DFT results

When Ca2MgPdHg (Imm2) is calculated with PET-OMat-S (machine-learned potential), the heat of formation is -0.53 eV per atom.

When Ti3VC2N2 (Cm) is calculated with PW91, the heat of formation is -1.36 eV per atom.

When Hf2BO (R-3m) is calculated with PBEsol, the heat of formation is -1.63 eV per atom.

We ran MACE-MPA-0 (machine-learned potential) on LiBTe2 (R3m) and found that its heat of formation is 0.04 eV per atom.

We ran PET-OMat-S (machine-learned potential) on ordered In0.25Ga0.75As0.75Sb0.25 (Pmm2) and found that its heat of formation is -0.23 eV per atom.

When zinc monoxide (P42/mmc) is calculated with PBE, the heat of formation is -1.10 eV per atom. In experiments on ZnO (wurtzite, P63mc), the formation enthalpy is -83.2 kcal/mol, or -1.8 eV/atom.

When potassium dysprosium nickel selenide (K4DyNi2Se6) (C2) is calculated with PBE, the heat of formation is -1.12 eV per atom.

When ordered ZnS0.875Se0.125 (P3m1) is calculated with PW91 (remark: doubtful: it includes the strain energy of another functional's geometry), the heat of formation is -0.80 eV per atom.

We ran vdW-DF-C09 on CoRh3 intermetallic (Cmmm) (remark: doubtful: it includes the strain energy of another functional's geometry) and found that its heat of formation is 0.27 eV per atom.

We ran PBEsol on Zr5Sn3 intermetallic (P63/mcm) and found that its heat of formation is -0.65 eV per atom. In experiments on Zr5Sn3 (P63/mcm), the formation enthalpy is -569.6 kJ/mol (direct synthesis calorimetry).

When Sr3MnTa2O9 (P-3m1) is calculated with PBE+U, the heat of formation is -3.28 eV per atom.

When Mo2Ru3Co intermetallic (Cm) is calculated with PBE, the heat of formation is 0.06 eV per atom.